Compound	Symmetry	System	Functional	Remark	Result	experimental value
triclinic (NO2)2Zr4(NO3)(PO4)2(OH)F10	P1	-	HSE06 hybrid DFT	-	theoretical band gap 3.99 eV	-
MgZn2Be2Te5	P3m1	-	r²SCAN+rVV10	-	energy of formation -0.54 eV/atom	-
rhombohedral MgAl2Se4	R-3m	-	HSE06 hybrid DFT	-	theoretical least direct gap 2.05 eV; theoretical band gap with spin-orbit coupling 1.90 eV	-
orthorhombic NbCo2As3	Pmn21	-	r²SCAN+rVV10	the magnetic order is undecided	largest atomic moment 0.42 μB; magnetisation 0.06 T; size of the spin polarisation at Fermi level 23 %; lead of parallel spins over the best other order 0.0 meV per magnetic atom	-
trigonal ScMnInBi3	P-3m1	-	r²SCAN+rVV10	-	energy of formation -0.18 eV/atom	-
tetragonal Sr3CaRu2H12	P-4m2	-	r2SCAN meta-GGA	-	volume 11.7 Å³/atom	-
CuZnSn	F-43m	-	r2SCAN meta-GGA	-	shear modulus 32 GPa; Young's modulus 86 GPa	-
In3B4	Pmmm	-	r2SCAN meta-GGA	-	volume 16.7 Å³/atom	-
orthorhombic Ba4ZnScRuMoO12	Pmmn	-	HSE06+D3	-	largest atomic moment 1.57 μB; magnetisation 0.00 T; lead of parallel spins over the best other order -20 meV per magnetic atom	-
Zn3GaN3	Pca21	-	r2SCAN meta-GGA	-	volume 12.5 Å³/atom	-
rhombohedral Hf4Mn3Zn6	R-3m	-	r2SCAN meta-GGA	-	density 10.05 g/cm³; cohesive energy 3.59 eV/atom; states at Fermi level 0.478 per eV per atom	-
orthorhombic RhTe3	Pnnm	-	r2SCAN meta-GGA	-	energy of formation -0.36 eV/atom	-
SrMn2ScAsO3	I4mm	-	r2SCAN meta-GGA	-	lead of the best altermagnetic order over the best other -11.9 meV per magnetic atom	-
Ca2SnS4	I-42d	(112) surface	r²SCAN+rVV10	-	surface energy 0.64 J/m2	-
orthorhombic nitrogen(IV) oxide (NO2)	Pnma	-	rev-vdW-DF2	-	volume 12.5 Å³/atom	NO2 (P21/c): volume 13.54 Å³/atom (228 K, diffraction)
CsGe	I41/acd	-	HSEsol	-	theoretical band gap 1.40 eV	-
hexagonal Ag2MnSe3S	P63/mmc	-	r²SCAN+rVV10	-	largest atomic moment 3.64 μB; magnetisation 0.00 T; size of the spin polarisation at Fermi level 0.00 %; lead of parallel spins over the best other order -86 meV per magnetic atom	-
GeTaN3	Pnma	-	r2SCAN meta-GGA	-	net moment 0.00 μB/atom	-
BaFe2P4	I4/mmm	-	r2SCAN meta-GGA	-	bulk modulus 63 GPa	-
orthorhombic BaMgO2	Pnma	(0 0 1) surface	r2SCAN meta-GGA	-	ionization energy 4.63 eV	-
orthorhombic Sr2Ni2O5	Pbam	-	r²SCAN+U	-	net moment 0.22 μB/atom	-
monoclinic CaMn2N3	P2/c	-	r2SCAN meta-GGA	-	shear modulus 71 GPa; Young's modulus 180 GPa	-
ScRe2Os2B3C2	P63/mmc	-	r2SCAN meta-GGA	-	density 13.49 g/cm³; energy above competing phases 80 meV/atom; cohesive energy 7.18 eV/atom; states at Fermi level 0.22 per eV per atom	-
Sc6MnNi	Pnma	-	r2SCAN meta-GGA	-	volume 21.3 Å³/atom	-